First-principles data

Q: What does DFT-PBEsol give for trigonal ordered Cd$_{0.5}$Zn$_{0.5}$S in P3m1?
A: The mean atomic volume is 21.9 Å³ per atom.

Q: What does r²SCAN+rVV10 give for rhombohedral Y$_2$GeI$_2$ in R$\bar{3}$m?
A: The mean atomic volume is 32.5 Å³ per atom.

Task: estimate the MACE-MPA-0 (machine-learned potential) result for triclinic SiGe$_3$N$_4$O$_2$ in P1.
Answer: mean atomic volume 13.7 Å³ per atom

Task: estimate the DFT-PBE result for trigonal Pd-Ni compound Pd$_5$Ni in P$\bar{3}$m1.
Answer: mean atomic volume 14.7 Å³ per atom

Q: What does PET-OMat-S (machine-learned potential) give for triclinic PbSiGe$_{10}$ in P1?
A: The mean atomic volume is 22.5 Å³ per atom.

Task: estimate the DFT-r2SCAN result for tetragonal scandium orthoniobate in I4$_1$/a.
Answer: mean atomic volume 11.0 Å³ per atom

As measured, Al2O3 (C2/m) has a volume of 9.37 Å³/atom (diffraction).
Task: estimate the rigid-ion Morse (force field) result for θ-aluminum(III) oxide.
Answer: mean atomic volume 8.9 Å³ per atom

Task: estimate the DFT-r2SCAN result for orthorhombic NiPdGeSi in Pmn2$_1$.
Answer: mean atomic volume 14.1 Å³ per atom